Simulation summary

BaTe in P6₃/mmc, #194; hybrid DFT (HSE06); computed smallest direct gap 2.379 eV
InS in Pnnm, +1% biaxial strain in the (100) plane; RS-DDH; computed smallest direct gap 2.387 eV [experiment: unstrained InS (orthorhombic, Pnnm): smallest direct gap = 2.58 eV (single crystal, 10 K, optical absorption)]
Li₂LaInO₄ in I-42m, #121; hybrid DFT (HSE06); computed smallest direct gap 4.805 eV; directionally averaged hole effective mass (harmonic mean) 2.344 mₑ
rutile-type ZrO₂ in P4₂/mnm, #136, +1% biaxial strain in the (001) plane; HSE12s; computed smallest direct gap 5.484 eV [experiment: unstrained ZrO2 (monoclinic, P21/c): smallest direct gap = 5.3 eV (electron energy loss spectroscopy)]
Ca₃ZnO₄ in Cmmm, #65, -1.6% uniaxial strain along [001]; hybrid DFT (HSE06); computed smallest direct gap 4.696 eV
Li₅VO₅ in C2/m, #12; DFT (PBEsol); computed smallest direct gap 1.587 eV
La₃YO₆ in P3m1, #156; hybrid DFT (HSE06); computed smallest direct gap 5.500 eV
GaAlS3 in Cc, +0.5% uniaxial strain along [001]; EV93; computed smallest direct gap 2.781 eV
wurtzite InSb in P6₃mc, #186; N12-SX; computed smallest direct gap 0.301 eV [experiment: InSb (F-43m): band gap = 0.17 eV (298 K)]
PbHg₂ZnTe₄ in R3m, #160, on the lattice of CdHg2ZnTe4; CAM-B3LYP+SOC; computed smallest direct gap 2.874 eV
Li₃NbO₄ in I4/mmm, #139; hybrid DFT (HSE06); computed smallest direct gap 2.717 eV
InGaAl2P2Sb2 in P2, -1.2% biaxial strain in the (001) plane; hybrid DFT (HSE06); computed smallest direct gap 0.991 eV; E(ε) − E(0) 2.429 meV per atom; average in-plane normal stress (+ tensile, − compressive) -1.271 GPa
BiInS₃ in P2₁/m, #11; hybrid DFT (HSE06); computed smallest direct gap 2.320 eV [experiment: BiInS3 (Pnma): band gap = 1.3 eV (film, 500 nm, optical absorption)]
CaMgTe2 in R-3m; hybrid DFT (HSE06); computed smallest direct gap 3.127 eV
BiSBr in P21/m, -1.6% biaxial strain in the (100) plane; r2SCAN+D3(BJ); computed smallest direct gap 2.154 eV [experiment: BiSBr (Pnma): smallest direct gap = 2.03 eV (film, photothermal deflection spectroscopy)]
In₂Al₄P₅As in P3m1, #156, on the lattice of In2Al4P5Sb; hybrid DFT (HSE06); computed smallest direct gap 2.137 eV
MgGa₂Se₃Te in P1, #1, +0.75% uniaxial strain along [010]; hybrid DFT (HSE06); computed smallest direct gap 2.569 eV
Sr₂ScO₃H in I4mm, #107; r2SCAN+D3(BJ); computed smallest direct gap 4.908 eV
Fr2K6Te3Se in Fmm2; hybrid DFT (HSE06); computed smallest direct gap 2.573 eV
quartz-type GeO₂; hybrid DFT (HSE06); computed smallest direct gap 5.399 eV [experiment: band gap = 6.6 eV (hexagonal, quartz type)]
K2BaO2 in P-3m1; BEEF-vdW; computed smallest direct gap 1.898 eV
In₂Al₅Sb₄As₃ in R3m, #160, at 1 GPa; hybrid DFT (HSE06); computed smallest direct gap 1.122 eV
RbNaMgO₂ in C2/c, #15, at 10 GPa; r2SCAN+D3(BJ); computed smallest direct gap 4.224 eV
Al₆As₅Sb in Pmm2, #25, on the lattice of Ga6As5Sb; B3PW91; computed smallest direct gap 2.005 eV
InGa₂Al₃Sb₆ in P3m1, #156; hybrid DFT (HSE06); computed smallest direct gap 0.767 eV; directionally averaged hole effective mass (harmonic mean) 0.164 mₑ
Sr₃AlPO₃ in P6₃/mmc, #194; BLYP+D3(BJ); computed smallest direct gap 0.962 eV
Cu₂ZnSiS₃Te in Cm, #8; hybrid DFT (HSE06); computed smallest direct gap 1.927 eV; directionally averaged hole effective mass (harmonic mean) 0.701 mₑ
AlBN₂ in Pmn2₁, #31; LC-ωPBE; computed smallest direct gap 11.56 eV
NOF in P212121, at 4.5 GPa; M11-L (remark: doubtful: the cells may differ in a second way, such as a distortion that only some of them made, so their differences needn't come from the stated change); computed smallest direct gap 3.383 eV
Na₂ThSb₂ in P-3m1, #164; hybrid DFT (HSE06); computed smallest direct gap 1.600 eV
Ba₂SrAs₂ in P-3m1, #164; DFT (LDA); computed smallest direct gap 0.520 eV
MgO₂ in Pa-3, #205, -4.5% biaxial strain in the (001) plane, other dimensions held; DFT (PBEsol); computed smallest direct gap 4.314 eV [experiment: MgO2 (Pa-3): optical gap = 4.41 eV (nanostructure, UV-Vis absorption)]